1. 3R-copper aluminum dioxide, +1% [1-100] uniaxial strain: HSE06 calculated minimum direct band gap 4.010 eV, E(ε) − E(0) 0.587 meV atom⁻¹, uniaxial tensile stress (negative in compression) 2.829 GPa
2. Zr2N2Te (Immm): r2SCAN volume per atom 19.7 Å3/atom
3. Sr2Pt4SnGeSi2 (P-4m2): PBEsol D(E) averaged from about 0.2 eV below to about 0.2 eV above EF 0.429 states/eV per atom
4. disodium disulfide (Cmce), +1.5% shear deformation between [100] and [010]: PBEsol (remark: doubtful: it relaxed to a cell whose proportions differ from the given one's by over 8%) harmonic average of the effective mass of holes over crystal directions 1.399 m₀, E(ε) − E(0) 0.253 meV atom⁻¹, σ_shear 0.262 GPa
5. Zn3AsCl3 (Pm): PBEsol calculated Eg 1.04 eV
6. Rh4Co5Ni (P-6m2), uniaxial strain ∥ [11-20]: +3%, transverse dimensions constant: PBEsol ⟨dNN⟩ 2.492 angstrom, shortest Ni nearest-neighbour distance 2.453 angstrom, longest Ni–neighbour distance in the first coordination sphere 2.665 angstrom
7. C5H8S3 (C2/c): PET-OMAD-S+D3(BJ) (machine-learned potential) volume per atom 10.8 Å3/atom
8. cubic lead cobalt tungstate: PBEsol formation energy per atom -1.52 eV/atom
9. Mn2Co3Ge (P-3m1): PBEsol D(E) averaged from about 0.2 eV below to about 0.2 eV above EF 0.347 states/eV per atom, spin polarization ratio near the Fermi energy 99.80 %, maximum atom-resolved spin moment 2.905 μ_B
10. RbCuGe2 (P4_2/mmc): PBEsol (remark: doubtful: two programs disagree under PBEsol) volume per atom 40.0 Å3/atom
11. ilmenite-type zinc tin trioxide (R-3), at 10 gigapascals: SCAN0 calculated minimum direct band gap 4.838 eV [measured: ZnSnO3 (R-3) at ambient pressure: band gap = 3.7 eV (powder, optical absorption)]
12. Mg3SnSi2O8 (C2/m): LDA (remark: doubtful: it includes the strain energy of another functional's geometry) formation energy per atom -2.76 eV/atom
13. FePdNi6 (P4/mmm): LDA volume per atom 10.7 Å3/atom
14. CsAuHgS2 (Cmme): HSE06 calculated Eg 2.50 eV
15. NiCo6Ge (P-6m2): r2SCAN magnetic moment 1.36 μB per atom
16. AuPTe (Cm), +1.2% uniaxial strain along [010]: WC (remark: doubtful: the k-mesh, or the interpolation on it, may be too coarse) D(E) averaged from about 0.2 eV below to about 0.2 eV above EF 0.307 states/eV per atom
17. Zr3Co2Ga3 (P-62m): optPBE-vdW D(E) averaged from about 0.2 eV below to about 0.2 eV above EF 0.579 states/eV per atom
18. C10O10Tc2 (C2/c): HSE06 calculated minimum direct band gap 3.737 eV
19. MgMnCl6 (P312): mTASK magnetic moment 0.38 μB per atom
20. Cs2ZnSi (Cmcm), biaxially strained by -1% in the (001) plane: HSE06 average electron effective mass 0.48 m₀
21. ordered Ba0.25Ca0.75Se (Imma): PET-OMAD-S (machine-learned potential) bulk modulus B0 46 GPa
22. platinum dinitride (Pa-3), +0.5% [001] uniaxial strain: PBEsol E(ε) − E(0) 0.534 meV atom⁻¹, uniaxial tensile stress (negative in compression) 3.690 GPa
23. CuAg7 (Fm-3m), +2% biaxial strain in the (100) plane, other dimensions held: MACE-MPA-0 (machine-learned potential) E(ε) − E(0) 7.916 meV atom⁻¹, average in-plane stress (σxx + σyy)/2 (tensile > 0) 3.442 GPa
24. NaCl-type stannous telluride, +1% [111] uniaxial strain: M06-2X calculated Eg 2.14 eV [measured: unstrained SnTe (NaCl type, Fm-3m): band gap = 0.3 eV]
25. FeO4 (I-42m): r2SCAN+D3(BJ) polycrystalline shear modulus in the Voigt-Reuss-Hill approximation 7.96 GPa, Hill Young's modulus EH 20.59 GPa, C11 35.03 GPa, C12 2.61 GPa, C13 10.56 GPa
26. CH6BF4N3 (R3m): rVV10 calculated Eg 5.43 eV [measured: optical gap = 6.42 eV (UV transmission cut-off edge)]
27. Rb2TlAuH6 (Fm-3m): WC formation energy per atom -0.16 eV/atom
28. MgCoCu2B (P4/mmm): PET-OMat-S (machine-learned potential) minimum optical phonon frequency ω_min at the Γ point (imaginary modes negative) -30.30 cm-1
29. Cu2ZnSnSe2Te2 (P1), P1 atomic arrangement with 50% mixed pairs: PBEsol D(E) averaged from about 0.4 eV below to about 0.4 eV above EF 0.332 states/eV per atom, energy difference ΔE with respect to the C2 ordered configuration 48.18 meV atom⁻¹
30. In2Al5GaTe4S4 (Cm), biaxially strained by +3.6% in the (100) plane: r2SCAN+D3(BJ) calculated minimum direct band gap 0.577 eV
31. Co2Pd2SbAs (P4mm): SevenNet-l3i5 (machine-learned potential) minimum optical phonon frequency ω_min at the Γ point (imaginary modes negative) 52.27 cm-1
32. C12H8AgN5O3 (C2), at 2 gigapascals: LDA calculated minimum direct band gap 1.335 eV